Calculated properties

Task: estimate the PBE result for the (110) surface of YAuPb in F-43m (14.3 Å film).
Answer: calculated bandgap energy 0.0 eV

Q: What does PBEsol give for cubic ZnTe(1 1 0) surface (17.3 Å thick film)?
A: The calculated bandgap energy is 1.6 eV.
In experiments on bulk ZnTe (F-43m), the band gap is 2.3 eV (300 K).

Task: estimate the HSE06@PBE result for a two-dimensional structure of WMoTe4 in C2/m, #12 (1-layer).
Answer: calculated bandgap energy 1.6 eV

Task: estimate the PBE0@PBE result for NaHFCl(11-20) surface in R3m, #160 (4.1 Å thick film).
Answer: calculated bandgap energy 7.4 eV

Q: What does HSE06@PBE give for MgCdS2(11-20) surface in P3m1, #156 (12.2 Å thick film)?
A: The calculated bandgap energy is 3.2 eV.

Q: What does r2SCAN give for CoCu3 in C2/c?
A: The calculated bandgap energy is 0.0 eV.

Task: estimate the HSE06@PBE result for GeSiO4 in P-421m.
Answer: calculated bandgap energy 5.0 eV

Task: estimate the PBE result for ZnSnO3(0 0 1) surface in C2/m, #12 (18.0 Å thick film).
Answer: calculated bandgap energy 1.2 eV
In the lab, ZnSnO3 (phase not stated) shows a band gap of 3.5 eV (1e+20 carriers per cm³).

Q: What does LDA give for Sc2InN3(0 0 1) surface in Immm, #71 (14.4 Å thick film)?
A: The calculated bandgap energy is 0.3 eV.

Q: What does HSE06@PBE give for InGaAl2N4(11-20) surface in P3m1, #156 (8.1 Å thick film)?
A: The calculated bandgap energy is 2.4 eV.

Task: estimate the HSE06@PBE result for Sn4Hf3GeN8 in Pm, #6.
Answer: calculated bandgap energy 1.8 eV

Task: estimate the GW (G0W0 from PBE) result for GaAl3PAs3 in Amm2, #38.
Answer: calculated bandgap energy 1.8 eV

Task: estimate the PBE0@PBE result for beta-TaNO(0 0 1) surface (5.2 Å thick film).
Answer: calculated bandgap energy 3.7 eV
In the lab, bulk TaNO (P21/c) shows an optical gap of 2.4 eV (at an unstated temperature, by diffuse reflectance).

Task: estimate the HSE06@PBE result for a two-dimensional structure of Sb3GaSeS3Te2 in Cm, #8 (1-layer).
Answer: calculated bandgap energy 1.0 eV

Q: What does HSE06@PBE give for w-BN(11-20) surface in P6_3mc, #186 (7.6 Å thick film)?
A: The calculated bandgap energy is 5.5 eV.
When bulk BN (hexagonal, P63/mmc) is measured, the band gap is 6.5 eV (approximate value).

Task: estimate the HSE06@PBE result for monoclinic AlGaO3(1 0 0) surface in C2/m, #12 (5.2 Å thick film).
Answer: calculated bandgap energy 4.0 eV
Experimentally, AlGaO3 (alloy, R-3c) has a band gap of 6.45 eV (film, XPS energy-loss onset).

Task: estimate the PBEsol result for Na2LaLuO4 in I-4m2.
Answer: calculated bandgap energy 3.2 eV

Task: estimate the HSE06@PBE result for CsRbI2(11-20) surface in R-3m, #166 (8.1 Å thick film).
Answer: calculated bandgap energy 4.1 eV

Task: estimate the PBE result for ZrSiO4(1 0 0) surface in I-4m2, #119 (7.5 Å thick film).
Answer: calculated bandgap energy 3.1 eV
In experiments on bulk ZrSiO4 (I41/amd), the band gap is 7.1 eV (estimate from synchrotron-excited luminescence spectra).

Q: What does WC give for a (001)-oriented slab of NbC (thickness ≈ 11 Å, Ti substituted for the outermost Nb)?
A: The calculated bandgap energy is 0.0 eV.

Task: estimate the PBE result for NaNCO in R3m, #160.
Answer: calculated bandgap energy 4.6 eV

Q: What does PBE+D3(BJ) give for a two-dimensional structure of Sb4S3SeTe2 in Pm, #6 (layer count 2)?
A: The calculated bandgap energy is 0.4 eV.

Task: estimate the WC result for Hf7TiC5 in Cm, #8.
Answer: calculated bandgap energy 0.0 eV

Task: estimate the PBE result for TaNbN2 in Imm2, #44.
Answer: calculated bandgap energy 0.5 eV

Q: What does PBE+rVV10L give for cubic GeTe(1 0 0) surface in Fm-3m, #225 (18.0 Å thick film)?
A: The calculated bandgap energy is 0.5 eV.
In the lab, bulk GeTe (R3m) shows an optical gap of 0.5 eV.

Q: What does revPBE+D3(BJ) give for the (1 1 0) facet of orthorhombic tridymite (SiO2) in C222_1, #20 (4.4 Å thick film)?
A: The calculated bandgap energy is 5.5 eV.
When bulk SiO2 (hexagonal, P3121) is measured, the band gap is 8.9 eV (direct).

Task: estimate the revPBE result for a two-dimensional structure of PbI2.
Answer: calculated bandgap energy 2.7 eV

Task: estimate the WC result for HfCd(1 1 0) surface in P4/nmm, #129 (8.6 Å thick film).
Answer: calculated bandgap energy 0.0 eV

Q: What does HSE06@PBE give for a sheet of Ga2TeS?
A: The calculated bandgap energy is 1.6 eV.

Task: estimate the HSE06@PBE result for a (100)-oriented slab of HfO2 (thickness ≈ 10 Å, S substituted for the outermost O).
Answer: calculated bandgap energy 2.6 eV

Task: estimate the HSE06@PBE result for Cs2RbI3(1 1 0) surface in I4/mmm, #139 (7.5 Å thick film).
Answer: calculated bandgap energy 4.9 eV

Task: estimate the r2SCAN result for Sc3In2GaN6 in P2/m, #10.
Answer: calculated bandgap energy 1.8 eV